Calculated properties

Q: What does r²SCAN+rVV10 give for BiSbPoS2 [P21/c, monoclinic]?
A: The ΔE vs. competing phases is 52 meV/atom.

Task: estimate the HSE06+D3 result for AlSeI [Pca21].
Answer: computed Eg (direct) 3.92 eV, density 4.13 g/cc and ΔE vs. competing phases 2 meV/atom
Experimentally, AlSeI (monoclinic, P21/m) has a density of 3.3 g/cm³.

Q: What does r²SCAN+D4 give for Cl2·2H2O [Cm, monoclinic]?
A: The mean atomic volume is 15.0 Å³ per atom.

Q: What does r²SCAN+D4 give for SiICl2 [C2/m, monoclinic]?
A: The density is 2.64 g/cc and the ΔE vs. competing phases is 39 meV/atom.

Q: What does r²SCAN+rVV10 give for Cd3Li8K8S11 [I-4m2, tetragonal]?
A: The density is 2.68 g/cc, the ΔE vs. competing phases is 38 meV/atom and the cohesive energy (E_coh) is 3.24 eV/atom.

Task: estimate the PBEsol result for antifluorite Li2O.
Answer: total magnetic moment per atom 0.00 μB/atom

Task: estimate the r²SCAN result for Re2Ir [Pnma].
Answer: mean atomic volume 14.4 Å³ per atom

Task: estimate the r²SCAN+rVV10 result for CaSr2Br6 [Pnnm, orthorhombic].
Answer: computed band gap 5.22 eV

Task: estimate the r²SCAN+rVV10 result for CuMn [P4/nmm, tetragonal].
Answer: total magnetic moment per atom 0.00 μB/atom

Task: estimate the PBE+U result for Mn2GeRuO6 [R3, rhombohedral].
Answer: total magnetic moment per atom 0.80 μB/atom

Task: estimate the the learned potential PET-MAD, at its own relaxed structure and not DFT's result for IrRh4W [R-3, rhombohedral].
Answer: volume after relaxation with a machine learning potential 14.12 Å³ per atom, formation energy ΔEf with structures relaxed and evaluated by a machine-learned interatomic potential -0.127 eV/atom and MLIP energy above competing phases (MLIP-relaxed structures) 79 meV/atom

Q: What does r²SCAN+U give for WCrGaO6 [Cmmm, orthorhombic]?
A: The formation energy from the elements is -2.23 eV/atom.

Task: estimate the r²SCAN result for BiBaLi [P-62m, hexagonal].
Answer: computed band gap 0.92 eV

Task: estimate the r²SCAN+rVV10 result for Tb8Ba3C4Cl14 [P-3, trigonal] (remark: 4f levels left out).
Answer: computed Eg (direct) 1.12 eV

Task: estimate the PET-OMat, harmonic, on a structure that the potential relaxed and DFT didn't result for Fe4CoZnO8 [F-43m, cubic] (element: Fe).
Answer: 1D u_rms (Fe, 298 K, ML potential) 0.069 Å

Q: What does r²SCAN give for CdCsP [P-6m2, hexagonal]?
A: The density is 4.67 g/cc, the ΔE vs. competing phases is 11 meV/atom and the cohesive energy (E_coh) is 2.17 eV/atom.

Task: estimate the PBE result for Cr2CsNS2 [Pmm2, orthorhombic].
Answer: density 4.53 g/cc, ΔE vs. competing phases 27 meV/atom and cohesive energy (E_coh) 4.13 eV/atom

Q: What does r²SCAN+rVV10 give for double perovskite OsScSr2O6?
A: The formation energy from the elements is -2.85 eV/atom.

Q: What does r²SCAN give for Sn3PtPd5 [P63/mcm, hexagonal]?
A: The formation energy from the elements is -0.47 eV/atom.

Q: What does PBE give for Fe4Pt [R-3m]?
A: The total magnetic moment per atom is 2.28 μB/atom.

Task: estimate the PBE result for scheelite WSrO4 [I41/a, tetragonal].
Answer: mean atomic volume 15.2 Å³ per atom

Task: estimate the HSEsol result for Cu2ZnB2S5 [P1].
Answer: computed Eg (direct) 3.04 eV and density 4.20 g/cc

Q: What does r²SCAN give for Al2CaO4 [Cmcm, orthorhombic]?
A: The mean atomic volume is 9.5 Å³ per atom.
Experiment gives Al2CaO4 (P21/c) a volume of 12.73 Å³/atom (diffraction).

Q: What does r²SCAN+rVV10 give for Ti2AlCsO6 [P-1, triclinic]?
A: The mean atomic volume is 13.8 Å³ per atom.